Calculated properties

Ti3V2CN4 (R-3m, no. 166), +2.4% strain applied along the [11-20] axis by GFN1-xTB (tight binding) => cell volume per atom 8.5 Å3/atom
GdNi (Cmcm), -1.2% uniaxial strain along [001] by DFT-PBE => length of lattice vector a 3.783 Å, b 10.46 Å, lattice parameter c 4.170 Å, density 8.695 g/cc, mean nearest-neighbour (NN) spacing 2.737 Å, shortest Gd–neighbor distance in the first coordination shell 2.901 Å; vs experiment: GdNi (Cmcm): a = 3.778, b = 10.365, c = 4.221 Å (diffraction, on the paper's own axes); unstrained GdNi (CrB type, Cmcm): density = 8705 kg/m³ (polycrystal)